{"compound": "ErMgGa", "space_group": "P-62m", "method": "r2SCAN", "cell volume per atom [Å^3/atom]": 22}
{"compound": "MgFe2Ge2 (magnesium iron germanide)", "space_group": "I4/mmm, tetragonal", "method": "r2SCAN", "cell volume per atom [Å^3/atom]": 15}
{"compound": "LiAlGe (lithium aluminum germanide)", "space_group": "P4/nmm, tetragonal", "expt.": "LiAlGe (F-43m): volume = 17.81 Å³/atom (293 K, diffraction)", "method": "r2SCAN", "cell volume per atom [Å^3/atom]": 18}
{"compound": "ScNi3Ru3P4 (scandium nickel ruthenium phosphide)", "space_group": "Pm, monoclinic", "method": "PBEsol", "cell volume per atom [Å^3/atom]": 13}
{"compound": "LaNi2Sb2 (lanthanum nickel antimonide)", "space_group": "P4/nmm, tetragonal", "method": "r2SCAN", "cell volume per atom [Å^3/atom]": 20}
{"compound": "Ba-Pd-Sn compound Ba2Pd2Sn", "space_group": "C2/c, monoclinic", "method": "r2SCAN", "cell volume per atom [Å^3/atom]": 28}
{"compound": "Er-Pt compound Er5Pt3", "space_group": "P63/mcm, hexagonal", "method": "r2SCAN", "cell volume per atom [Å^3/atom]": 23}
{"compound": "CaBeF4", "space_group": "I41/a", "method": "r2SCAN", "cell volume per atom [Å^3/atom]": 11}
{"compound": "Ba2La7In3O3 (barium lanthanum indium oxide)", "space_group": "Cmmm, orthorhombic", "method": "PBE", "cell volume per atom [Å^3/atom]": 28}
{"compound": "PrOs2B2", "space_group": "Fddd", "method": "r2SCAN", "cell volume per atom [Å^3/atom]": 15}
{"compound": "Rb2CF6", "space_group": "I-42m", "method": "r2SCAN", "cell volume per atom [Å^3/atom]": 19}
{"compound": "Mn3TlC (manganese thallium carbide)", "space_group": "Pm-3m, cubic", "method": "r2SCAN", "cell volume per atom [Å^3/atom]": 14}
{"compound": "Ba-Pd-Ga compound BaPd2Ga2", "space_group": "P4/nmm, tetragonal", "method": "r2SCAN", "cell volume per atom [Å^3/atom]": 21}
{"compound": "K4Y3Cu3S8 (potassium yttrium copper sulfide)", "space_group": "C2/m, monoclinic", "method": "r2SCAN", "cell volume per atom [Å^3/atom]": 24}
{"compound": "RaBa3O4 (radium barium oxide)", "space_group": "I-43m, cubic", "method": "r2SCAN", "cell volume per atom [Å^3/atom]": 22}
{"compound": "Ba3Ir2Ga", "space_group": "P63/mmc", "method": "r2SCAN", "cell volume per atom [Å^3/atom]": 31}
{"compound": "Ni-Ga compound Ni2Ga", "space_group": "C2/m, monoclinic", "method": "r2SCAN", "cell volume per atom [Å^3/atom]": 11}
{"compound": "LiYTe2 (lithium yttrium telluride)", "space_group": "P-3m1, trigonal", "method": "r2SCAN+rVV10", "cell volume per atom [Å^3/atom]": 28}
{"compound": "chalcopyrite CuBS2", "method": "r2SCAN+rVV10", "cell volume per atom [Å^3/atom]": 14}
{"compound": "Hg2CrO5 (mercury chromium oxide)", "space_group": "C2/m, monoclinic", "method": "r2SCAN+U", "cell volume per atom [Å^3/atom]": 17}
{"compound": "Ni2Si (dinickel silicide)", "space_group": "I4/mmm, tetragonal", "expt.": "Ni2Si (P63/mmc): volume = 10.22 Å³/atom (diffraction)", "method": "PBE", "cell volume per atom [Å^3/atom]": 11}
{"compound": "Be2PoTe", "space_group": "Pmc21, orthorhombic", "method": "r2SCAN+rVV10", "cell volume per atom [Å^3/atom]": 24}
{"compound": "Pt3In2", "space_group": "P63/mmc", "method": "PBE", "cell volume per atom [Å^3/atom]": 19}
{"compound": "Ca5Pd2Ge (calcium palladium germanide)", "space_group": "Ima2, orthorhombic", "method": "r2SCAN", "cell volume per atom [Å^3/atom]": 27}